Calculated properties

When a ruthenium substitutional on iridium in barium calcium iridium oxide Ba₂CaIrO₆ (space group Fm3̄m, no. 225) (1-in-4 replacement) is calculated with PBE (remark: not the ground state), the cell length a is 8.455 Å, the doped-site bond distance d_avg, averaged over the 6 nearest neighbours is 1.938 Å and the relative change in mean atomic volume is -0.420 %.
When GeSi9C4 (space group Cm) is calculated with r2SCAN, the cell length a is 15.03 Å, the cell length b is 3.394 Å and the c-axis lattice parameter is 8.459 Å.
We ran PBE on an aluminum substitutional on silicon (3-fold site) in CGeSi₂ (space group R3m, no. 160) (with 3.85% aluminum and +0.5% equibiaxial strain parallel to (0001) in the ordered crystal's frame) and found that its cell length a is 3.476 Å, its c-axis lattice parameter is 17.95 Å, its doped-site bond distance d_avg, averaged over the 3 nearest neighbours is 2.188 Å and its relative change in mean atomic volume is 0.264 %.
We ran r2SCAN on the Re-Ir compound Re₃Ir (space group I4/mmm, no. 139) and found that its cell length a is 3.875 Å and its c-axis lattice parameter is 7.752 Å.
We ran PBEsol on the magnesium tin antimonide MgSnSb₂ (space group R3m, no. 160) and found that its cell length a is 4.631 Å and its c-axis lattice parameter is 22.16 Å.
We ran PBE on Sr3MgNb2O9 (space group P-3m1) and found that its cell length a is 5.705 Å, its c-axis lattice parameter is 7.004 Å, its crystallographic density Dx is 5.190 g/cm³, its average distance from each atom to its closest neighbor is 2.145 Å and its mean interatomic distance between strontium and its 12 nearest neighbouring atoms is 2.855 Å. When it is measured, a = 5.638, c = 6.92 Å (hexagonal perovskite, ceramic, 298 K) and the density is 5.378 g/cm³ (hexagonal perovskite, ceramic, X-ray density).
When a bismuth substitutional on silver in anti-CdI2-type silver subfluoride (1-in-18 replacement) is calculated with r2SCAN, the cell length a is 3.028 Å, the c-axis lattice parameter is 5.776 Å, the doped-site bond distance d_avg, averaged over the 3 nearest neighbours is 2.652 Å and the relative change in mean atomic volume is 3.178 %.
When a manganese substitutional on titanium in titanium tantalum niobium carbide TiTaNbC₃ (space group P3m1, no. 156) (1-in-4 replacement) is calculated with PBE, the cell length a is 3.131 Å, the c-axis lattice parameter is 7.634 Å, the doped-site bond distance d_avg, averaged over the 6 nearest neighbours is 2.161 Å and the relative change in mean atomic volume is -1.000 %.
When wurtzite zinc selenide (space group P6₃mc, no. 186) is calculated with PBEsol, the cell length a is 3.974 Å, the c-axis lattice parameter is 6.530 Å, the crystallographic density Dx is 5.369 g/cm³, the average distance from each atom to its closest neighbor is 2.437 Å and the minimum atomic pair distance r_min is 2.437 Å. Experimentally, ZnSe (P63mc) has a = 4, c = 6.54 Å (hexagonal) and a density of 5.26 g/cm³ (wurtzite, 300 K).
When the sodium cadmium tin selenide Na₂CdSnSe₄ (space group C2/m, no. 12) is calculated with PBEsol, the cell length a is 14.05 Å, the cell length b is 3.976 Å, the c-axis lattice parameter is 6.923 Å, the crystallographic density Dx is 5.168 g/cm³, the average distance from each atom to its closest neighbor is 2.779 Å and the β (conventional cell) is 99.94 °.
We ran PBEsol on ZrTiN (space group Cmmm) and found that its cell length a is 6.948 Å, its cell length b is 7.610 Å and its c-axis lattice parameter is 3.143 Å.
We ran PBEsol on the barium lanthanum niobium oxide Ba₂LaNbO₆ (space group C2/m, no. 12) and found that its cell length a is 10.45 Å, its cell length b is 6.043 Å, its c-axis lattice parameter is 6.135 Å, its crystallographic density Dx is 6.313 g/cm³, its average distance from each atom to its closest neighbor is 2.170 Å and its β (conventional cell) is 125.1 °.
When Mg substituting for Ga in Al3Ga2N5 (space group R-3m) (16.7% Mg) is calculated with PBE, the cell length a is 2.935 Å, the c-axis lattice parameter is 36.14 Å, the doped-site bond distance d_avg, averaged over the 6 nearest neighbours is 2.165 Å and the relative change in mean atomic volume is 0.382 %.
We ran PBEsol on a boron substitutional on nitrogen (next to 6 Hf) in CHfNZr (space group R3m, no. 160) (1-in-8 replacement) and found that its cell length a is 3.258 Å, its c-axis lattice parameter is 31.85 Å, its doped-site bond distance d_avg, averaged over the 6 nearest neighbours is 2.308 Å and its relative change in mean atomic volume is 1.135 %.
We ran LDA on Al₄As₄InSb (space group Imm2, no. 44) and found that its cell length a is 4.114 Å, its cell length b is 4.114 Å and its c-axis lattice parameter is 29.09 Å.
We ran PBEsol on a europium substitutional on indium in indium aluminum gallium nitride InAl₃Ga₂N₆ (space group Cm, no. 8) (1-in-4 replacement) and found that its cell length a is 16.77 Å, its cell length b is 3.198 Å, its c-axis lattice parameter is 5.202 Å, its doped-site bond distance d_avg, averaged over the 4 nearest neighbours is 2.227 Å and its relative change in mean atomic volume is 0.876 %.
When chalcopyrite ZnSnAs2 (space group I-42d) is calculated with r2SCAN, the cell length a is 5.864 Å, the c-axis lattice parameter is 11.77 Å, the crystallographic density Dx is 5.481 g/cm³, the average distance from each atom to its closest neighbor is 2.505 Å and the minimum atomic pair distance r_min is 2.466 Å. In experiments on ZnSnAs2 (I-42d), a = 5.851, c = 11.703 Å (experimental value quoted from earlier work) and the density is 5.53 g/cm³ (298 K, pycnometry).
When an antimony substitutional on sulfur (next to 3 Nb) in niobium tin sulfide NbSnS₄ (space group P3̄m1, no. 164) (x_Sb = 25%) is calculated with PBE+D3(BJ), the cell length a is 3.515 Å, the c-axis lattice parameter is 12.29 Å, the doped-site bond distance d_avg, averaged over the 3 nearest neighbours is 2.928 Å and the relative change in mean atomic volume is 7.839 %.
We ran PBE+D3(BJ) on a sulfur substitutional on fluorine in L-antimony(III) oxyfluoride (1-in-8 replacement) and found that its cell length a is 8.857 Å, its cell length b is 4.113 Å, its c-axis lattice parameter is 5.609 Å, its average distance from the impurity site to its closest neighbour is 2.470 Å and its relative change in mean atomic volume is 3.605 %.
When chalcopyrite magnesium silicon nitride is calculated with PBE, the cell length a is 4.623 Å, the c-axis lattice parameter is 8.078 Å, the crystallographic density Dx is 3.093 g/cm³, the average distance from each atom to its closest neighbor is 1.849 Å and the minimum atomic pair distance r_min is 1.763 Å. Experiment gives MgSiN2 (Pna21) a density of 3.12 g/cm³ (X-ray density, X-ray powder diffraction).
When Co2Ni2SiGe (space group Pm) is calculated with PBE, the cell length a is 5.070 Å, the cell length b is 3.746 Å and the c-axis lattice parameter is 7.160 Å.
When ordered Ge₀.₅Si₀.₅O₂ (space group P2₁, no. 4) is calculated with PBEsol, the cell length a is 4.975 Å, the cell length b is 5.012 Å, the c-axis lattice parameter is 7.020 Å, the crystallographic density Dx is 3.125 g/cm³, the average distance from each atom to its closest neighbor is 1.678 Å and the β (conventional cell) is 90.22 °.
When Hf2TiC3 (space group I4/mmm) is calculated with r2SCAN, the cell length a is 3.224 Å, the c-axis lattice parameter is 13.61 Å, the crystallographic density Dx is 10.35 g/cm³, the average distance from each atom to its closest neighbor is 2.222 Å and the minimum atomic pair distance r_min is 2.213 Å.
When ordered Hf₀.₅Zr₀.₅S₂ (space group P2₁/m, no. 11) is calculated with PBE+D3(BJ), the cell length a is 5.735 Å, the cell length b is 3.618 Å, the c-axis lattice parameter is 12.52 Å, the crystallographic density Dx is 5.087 g/cm³, the average distance from each atom to its closest neighbor is 2.542 Å and the β (conventional cell) is 90.02 °.